According to PBEsol, Ir3PtCo2 in P3m1 has a volume per atom of 13 Å^3/atom. According to r2SCAN, Sc2ZnSe in Cmcm has a volume per atom of 20 Å^3/atom. According to SevenNet-l3i5 (machine-learned potential), Yb2PdPtSb2 in Pmn21 (2 + 2 superlattice) has a volume per atom of 24 Å^3/atom. At the HSE06 level, Ca2MgBeSb2H2 in P3m1 (2 + 2 superlattice) shows a volume per atom of 20 Å^3/atom. At the MACE-MPA-0 (machine-learned potential) level, VPt in P4/mmm shows a volume per atom of 14 Å^3/atom. In the lab, VPt (P4/mmm) shows a volume of 14.08 Å³/atom (diffraction). According to PBEsol, NbMoWAl in P4/mmm (2 + 2 superlattice) has a volume per atom of 16 Å^3/atom. At the r2SCAN level, Fe3Ni3C2 in P321 (1 + 1 superlattice) (remark: doubtful) shows a volume per atom of 10 Å^3/atom. According to HSE06, TaRuGe in Pnma has a volume per atom of 15 Å^3/atom. At the LDA level, CdHgC2N4 in R-3m (1 + 1 superlattice) shows a volume per atom of 13 Å^3/atom. According to r2SCAN, FePdNi2 in P4/mmm has a volume per atom of 12 Å^3/atom. At the HSE06 level, Ti2SeS in P-6m2 (3 + 3 superlattice) shows a volume per atom of 16 Å^3/atom. At the PBEsol level, Co2AgSn in P4/mmm shows a volume per atom of 14 Å^3/atom. According to PBEsol, KAgBr2 in P4/mmm (1 + 1 superlattice) has a volume per atom of 28 Å^3/atom. According to SCAN, Ti2CrWMn2 in P4mm (1 + 1 superlattice) has a volume per atom of 13 Å^3/atom. At the mBEEF level, CuHg2BSe2S2 in C2 (1 + 1 superlattice) shows a volume per atom of 21 Å^3/atom. At the PBEsol level, rutile tin dioxide shows a volume per atom of 12 Å^3/atom. Measurements on it find a volume of 11.91 Å³/atom (diffraction). At the r2SCAN level, Mg2SnSiN4 in Cm (1 + 1 superlattice) shows a volume per atom of 12 Å^3/atom. According to SevenNet-l3i5 (machine-learned potential), Ag2AlFeS4 in I-4 has a volume per atom of 22 Å^3/atom. At the PBEsol level, VMo2 in P-3m1 shows a volume per atom of 14 Å^3/atom. According to r2SCAN, Hf4Cr2ZnCd in Pmmm (2 + 2 superlattice) has a volume per atom of 18 Å^3/atom. At the LDA level, rock-salt ZnS in Fm-3m shows a volume per atom of 15 Å^3/atom. Experimentally, ZnS (P63mc) has a volume of 19.81 Å³/atom (diffraction). According to HSE06, Cu2AlGaTe4 in Pc (2 + 2 superlattice) has a volume per atom of 28 Å^3/atom. According to r2SCAN, Hf4Zr3Ti3Rh2 in R-3m (1 + 1 superlattice) has a volume per atom of 20 Å^3/atom. At the optPBE-vdW level, Co4LiGaGe2 in P4/nmm (2 + 2 superlattice) shows a volume per atom of 12 Å^3/atom.